[PET-OMat-S+D3(BJ) (machine-learned potential)] AsSI in Pnma, +2% biaxial strain in the (001) plane, other dimensions held: energy relative to the unstrained cell = 3.459 meV/atom, mean in-plane stress, positive in tension = 0.992 GPa
[PBE] Fe2O6PbSn in P4/mmm, at p = 1.5 GPa: volume = 12 Å³/atom
[PBEsol] Ga2MgO4 in Fd-3m, in the unit cell of CdGa2O4: mean distance to the nearest neighbour = 2.057 Å, mean distance from the Mg site to its 4 nearest neighbours = 2.058 Å
[PBEsol] Ba2O6SnZr in P4/mmm, P4/mmm ordered phase, 67% dissimilar pairs: energy relative to the I4/m order = 8.076 meV/atom
[PBE+D3(BJ)] Zr2S3Te in P3m1: volume = 23 Å³/atom
[r²SCAN] Mn2S4Sn in Cmmm, +1.2% biaxial strain parallel to (001): net magnetic moment = 0.0 μB/atom
[AM05] GeHfNiSi in Pmn2_1, +2.4% biaxial strain parallel to (010): density of states within about 0.2 eV of the Fermi level = 0.364 states/eV per atom
[PET-OMat-S (machine-learned potential)] rutile-type F2Ni, [110] axis strained uniaxially by +1.6%: volume = 12 Å³/atom; vs experiment: unstrained F2Ni (P42/mnm): volume = 11.11 Å³/atom (diffraction)
[r²SCAN] Ti2W3 in Fmmm: volume = 16 Å³/atom
[optB88-vdW] AlNbO4 in P-4m2: formation energy = -3.0 eV/atom
[r²SCAN] GeO6Si2 in C222: volume = 14 Å³/atom
[EAM (force field)] Al2Cu4Ni in R3m (remark: doubtful: it relaxed to a cell whose proportions differ from the given one's by over 8%): volume = 13 Å³/atom
[rSCAN] Si8Ti3V in Amm2: density of states within about 0.4 eV of the Fermi level = 0.349 states/eV per atom
[WC] ordered Sn0.25Si0.75O2 in C2/m, at p = 6 GPa: mean electron effective mass = 0.40 m_e
[LDA] ordered W0.5Mo0.5S2 in P-6m2: lowest optical phonon at the zone centre (negative if imaginary) = 32.59 cm⁻¹
[PBE] Al3Sb3Zr10 in P-62m, (0001) plane strained biaxially by +2.4%, remaining dimensions unchanged: calculated band gap = 0.0 eV